Simulation summary

Q: What does r2SCAN0 give for hafnium tin ruthenium fluoride (Hf₇Sn₈RuF₄₈) (I4/mmm) (remark: the magnetic order is undecided)?
A: The magnetic moment is 0.03 Bohr magnetons per atom.

Task: estimate the r2SCAN+U result for the (213̄1) surface of lanthanum molybdenum oxide (La₃MoO₆) (R3̄).
Answer: surface formation energy 1.00 J/m^2

Q: What does r2SCAN+rVV10 give for the (101̄1) surface of Th-Au compound ThAu₂ (P6/mmm)?
A: The surface formation energy is 1.40 J/m^2.

Task: estimate the RPBE result for the (0001) surface of Sc-Mn-Sn compound ScMn₆Sn₆ (P6/mmm).
Answer: surface formation energy 0.76 J/m^2

Q: What does an optimally tuned hybrid give for NaScSi2O6 (C2/c)?
A: The theoretical band gap is 8.94 eV.

Task: estimate the r2SCAN+rVV10 result for the (110) surface of bismuth tetroxide (C2/c) (remark: may be polar).
Answer: surface formation energy 1.28 J/m^2

Q: What does r2SCAN+rVV10 give for In₅As₃Se₃ (Cm)?
A: The ΔE_f is -0.50 eV atom⁻¹.

Task: estimate the r2SCAN meta-GGA result for the (010) surface of orthorhombic lanthanum dititanate (Cmc2₁).
Answer: IP 6.76 eV

Q: What does HSE06 hybrid DFT give for Ba3MgSi2O8 (P-3)?
A: The theoretical E_g^dir is 6.61 eV.

Q: What does r2SCAN+rVV10 give for hexagonal Sb₂Te (P3̄m1)?
A: The bulk modulus K is 35 GPa.

Task: estimate the r2SCAN meta-GGA result for titanium indium phosphide (TiIn₃₁P₃₂) (P4̄3m) (remark: the magnetic order is undecided).
Answer: maximum magnetic moment on an individual atom 0.73 μB, net magnetization 0.01 T and energy gain of the FM state over the most stable alternative spin configuration 0.0 meV per magnetic atom

Q: What does r2SCAN meta-GGA give for the (110) surface of V-Cu compound V₂Cu (Immm)?
A: The workfunction is 4.50 eV.

Q: What does r2SCAN meta-GGA give for a dilute Mo impurity in molybdenum nickel silicide (MoNi₁₅Si₂₄) (P3m1)?
A: The dissolution energy of the dopant is 1.60 eV, the dopant solution enthalpy ΔH_sol at the solid solubility limit is 2.81 eV, the dopant relaxation volume is 10.0 Å3 and the E_b (solute–vacancy) is 0.48 eV.

Task: estimate the r2SCAN meta-GGA result for the (313̄) surface of Al₃BN₄ (Cm).
Answer: surface formation energy 1.86 J/m^2

Q: What does r2SCAN+U give for calcite-type magnesium carbonate?
A: The calculated density is 3.02 g/cm^3 and the formation energy with respect to competing phases is -150 meV/atom.
In experiments on MgCO3 (R-3c), the density is 3 g/cm³ (magnesite, specific gravity).

Q: What does r2SCAN+rVV10 give for the (112̄0) surface of La-Mg-Al compound La₂MgAl₃ (R3̄m)?
A: The surface formation energy is 1.28 J/m^2.

Task: estimate the r2SCAN meta-GGA result for Heusler Co₂TiSi.
Answer: atomic volume 11.7 Å3/atom

Q: What does r2SCAN meta-GGA give for the Fe-Zn compound Fe₂Zn₅ (P3m1)?
A: The magnetic moment is 0.72 Bohr magnetons per atom.

Task: estimate the vdW-DF-cx result for Pb2Bi2Se5 (P-3m1).
Answer: elongation of the equilibrium crystal habit 1, flatness of the Wulff polyhedron 2.64, surface area fraction of the dominant form on the equilibrium crystal shape 55 %, area-weighted mean surface energy from the Wulff construction 0.30 J/m^2, energy of formation of a 5 nm nanocrystal -0.366 eV atom⁻¹ and ECS sphericity 0.74

Task: estimate the HSE06 hybrid DFT result for the Pr-Ti-Ni-Bi compound Pr₇TiNi₈Bi₈ (F4̄3m).
Answer: atomic volume 23.6 Å3/atom

Q: What does r2SCAN+rVV10 give for YRh2 (P63/mmc)?
A: The ΔE_f is -0.73 eV atom⁻¹.
Experiment gives YRh2 (Fd-3m) a formation enthalpy of -196 kJ/mol (by direct-synthesis calorimetry).

Q: What does r2SCAN meta-GGA give for the (010) surface of α-dibismuth trimolybdenum dodecaoxide?
A: The IP is 7.84 eV.

Task: estimate the r2SCAN meta-GGA result for Mn6FeSnN2 (Fm-3m).
Answer: shear modulus of elasticity 81 GPa and Young's modulus 201 GPa

Task: estimate the DFT (PBEsol) result for Fe7Ge3 (R-3m).
Answer: bulk modulus K 222 GPa